Simulation summary

We ran PW91 on rhombohedral germanium monotelluride and found that its V/N is 28 A^3/atom. Measurements on GeTe (Fm-3m) find a volume of 26.81 Å³/atom (diffraction).
When CsPbBr2Cl in P4/mmm is calculated with PET-OMAD-S (machine-learned potential), the V/N is 39 A^3/atom.
When Lu2Co5RuB4 in Cmmm is calculated with r2SCAN, the V/N is 11 A^3/atom.
When CoNi2Si6 in P-3m1 is calculated with PBEsol, the V/N is 13 A^3/atom.